{"compound": "SiGe7", "space_group": "Cm", "method": "DFT-PBE", "cell volume per atom [Å³ per atom]": 23.4}
{"compound": "monoclinic Ge2Si5", "space_group": "Cm", "system": "P = 1 GPa", "method": "DFT (LDA)", "theoretical min. direct gap [eV]": 0.582}
{"compound": "rhombohedral Hf3Zr2O10", "space_group": "R-3m", "system": "(10-10) biaxial strain, ε = +4.5%", "method": "PET-OMat-S (machine-learned potential)", "cell volume per atom [Å³ per atom]": 11.5}
{"compound": "rhombohedral HgZnSeTe", "space_group": "R3m", "system": "lattice fixed to that of CdZnSeTe", "method": "MACE-MPA-0+D3(BJ) (machine-learned potential)", "remark": "without LO-TO splitting", "highest-frequency Γ mode without LO–TO splitting [cm^-1]": 174}
{"compound": "tetragonal KO4I", "space_group": "I41/a", "method": "DFT-PBE", "formation energy [eV/atom]": -0.55, "lab value": "formation enthalpy = -467.2 kJ/mol (298 K)"}
{"compound": "orthorhombic NaGeVO4", "space_group": "Pnma", "method": "PBE+U", "formation energy [eV/atom]": -2.26}
{"compound": "Ruddlesden-Popper distrontium titanate", "method": "rigid-ion Morse (force field)", "remark": "without LO-TO splitting", "highest-frequency Γ mode without LO–TO splitting [cm^-1]": 691, "lab value": "highest zone-centre phonon = 578 cm⁻¹ (powder, Raman)"}
{"compound": "SrCaRu2O6", "space_group": "I-42m", "method": "DFT-PBEsol", "cell volume per atom [Å³ per atom]": 11.6}
{"compound": "tetragonal Cs2CuAlI6", "space_group": "P4/mmm", "method": "PET-OMAD-S (machine-learned potential)", "formation energy [eV/atom]": -0.97}
{"compound": "rhombohedral Li2TaNbO6", "space_group": "R3", "system": "(0001) biaxial strain, ε = +0.8%", "method": "DFT-PBEsol", "theoretical band gap Eg [eV]": 3.54}
{"compound": "LiCaAuAl", "space_group": "F-43m", "method": "SevenNet-l3i5 (machine-learned potential)", "lowest Γ-point phonon frequency excluding acoustic modes (imaginary reported as negative) [cm^-1]": 89.54}
{"compound": "cubic antiperovskite Ca3SnO", "system": "strained +1.2% in shear between [001] and [110]", "method": "DFT-PBEsol", "mean NN distance [Å]": 2.581, "min. Sn–1NN distance [Å]": 3.360, "distance from Sn to its farthest first-shell neighbor [Å]": 3.389}
{"compound": "trigonal SrCaCd4Sb4", "space_group": "P-3m1", "method": "MACE-MPA-0 (machine-learned potential)", "cell volume per atom [Å³ per atom]": 30.5}
{"compound": "MgCd3Zn2S6", "space_group": "P3m1", "system": "-1% biaxial strain in the (0001) plane", "method": "DFT-PBE", "strain along the (0001) plane normal [%]": 0.723}
{"compound": "hcp Ru", "space_group": "P63/mmc", "system": "+3% biaxial strain in the (10-10) plane", "method": "DFT-PBE", "lowest Γ-point phonon frequency excluding acoustic modes (imaginary reported as negative) [cm^-1]": 166.7}
{"compound": "tetragonal HfNbO4", "space_group": "P-4m2", "system": "uniaxially strained by -2.4% along [110]", "method": "SevenNet-l3i5 (machine-learned potential)", "energy relative to the unstrained structure [meV per atom]": 6.044, "σ_uniaxial (tensile > 0) [GPa]": -6.918}
{"compound": "monoclinic GePSe3", "space_group": "P21/c", "method": "DFT-PBEsol", "hole effective mass (harmonic mean over directions) [mₑ]": 0.972}
{"compound": "orthorhombic W3Ge2Si4", "space_group": "Fmm2", "system": "(010) biaxial strain, ε = -0.8%", "method": "DFT (r2SCAN)", "cell volume per atom [Å³ per atom]": 13.8}
{"compound": "MoIr", "space_group": "P-6m2", "method": "DFT-PBE", "density of states N(E) averaged over approximately EF ± 0.2 eV [states/eV per atom]": 0.759, "average Fermi velocity [10⁵ m/s]": 5.873}
{"compound": "tetragonal CdMgZn2Se4", "space_group": "P-42m", "system": "(110) biaxial strain, ε = +0.8%", "method": "SCAN", "hole effective mass (harmonic mean over directions) [mₑ]": 0.328}
{"compound": "YSc4InN6", "space_group": "C2/m", "system": "+0.8% biaxial strain in the (001) plane", "method": "DFT (r2SCAN)", "lattice constant a [Å]": 5.672, "cell length b [Å]": 9.903, "c-axis length [Å]": 5.608, "D_calc [g/cc]": 5.230, "mean NN distance [Å]": 2.251, "min. Y–1NN distance [Å]": 2.316}
{"compound": "orthorhombic Sr3HfTi2O9", "space_group": "Cmmm", "system": "(001) biaxial strain, ε = +1%", "method": "MACE-MPA-0 (machine-learned potential)", "energy relative to the unstrained structure [meV per atom]": 2.761, "avg. in-plane stress (+ = tension) [GPa]": 3.341}
{"compound": "c-trizirconium tetranitride", "space_group": "I-43d", "method": "DFT-PBEsol", "electron effective mass m* [mₑ]": 0.35}
{"compound": "rhombohedral Sc3GaO6", "space_group": "R3", "system": "P = 4 GPa", "method": "PBE0", "theoretical min. direct gap [eV]": 7.285}
{"compound": "tetragonal HfCrC2", "space_group": "P4/mmm", "method": "DFT (r2SCAN)", "remark": "not the ground state", "cell volume per atom [Å³ per atom]": 11.0}
{"compound": "cubic ZrTi", "space_group": "Pm-3m", "system": "P = 5 GPa", "method": "DFT-PBE", "lattice constant a [Å]": 3.364, "D_calc [g/cc]": 6.066, "mean NN distance [Å]": 2.914, "min. Ti–1NN distance [Å]": 2.914, "distance from Ti to its farthest first-shell neighbor [Å]": 2.914, "volume change [%]": -4.715}
{"compound": "L12 Cu3Au", "method": "DFT-PBEsol", "mean NN distance [Å]": 2.623, "lattice constant a [Å]": 3.709, "mean distance d_avg of the 12 nearest atoms from the Cu site [Å]": 2.623, "lab value": "a = 3.743 Å (L1_2, 293 K)"}
{"compound": "gallium monophosphide", "method": "DFT (LDA)", "VRH Poisson's ratio": 0.241, "empirically predicted hardness HV [GPa]": 8.515, "longitudinal sound speed in the polycrystalline material [km/s]": 6.239, "polycrystalline transverse sound velocity [km/s]": 3.647, "θD from elastic constants [K]": 445.7, "lab value": "Poisson's ratio = 0.31 (single crystal), Knoop hardness = 8.24 GPa, longitudinal speed of sound = 6.32 km/s (298 K), transverse speed of sound = 3.75 km/s, Debye temperature = 450 K (zincblende)"}
{"compound": "trigonal CdZnTe2", "space_group": "P3m1", "system": "+1.5% biaxial strain in (0001), no Poisson relaxation", "method": "CHGNet 0.3.0 (machine-learned potential)", "remark": "without LO-TO splitting", "highest-frequency Γ mode without LO–TO splitting [cm^-1]": 126}
{"compound": "trigonal Al8Te4Se3S", "space_group": "P3m1", "system": "-3.6% biaxial strain in (0001), no Poisson relaxation", "method": "r2SCAN+D3(BJ)", "remark": "doubtful", "electron effective mass m* [mₑ]": 0.61}
{"compound": "triclinic MgCd2HgS4", "space_group": "P1", "system": "P1-ordered, unlike-pair fraction 67%", "method": "HSE06@PBE", "theoretical band gap Eg [eV]": 2.19}
{"compound": "hexagonal W3MoS8", "space_group": "P-6m2", "system": "P = 3 GPa", "method": "DFT (r2SCAN)", "theoretical band gap Eg [eV]": 0.76, "lab value": "Mo0.25W0.75S2 (alloy, P63/mmc): optical gap = 1.9 eV (1 layer, reflectance contrast at room temperature)"}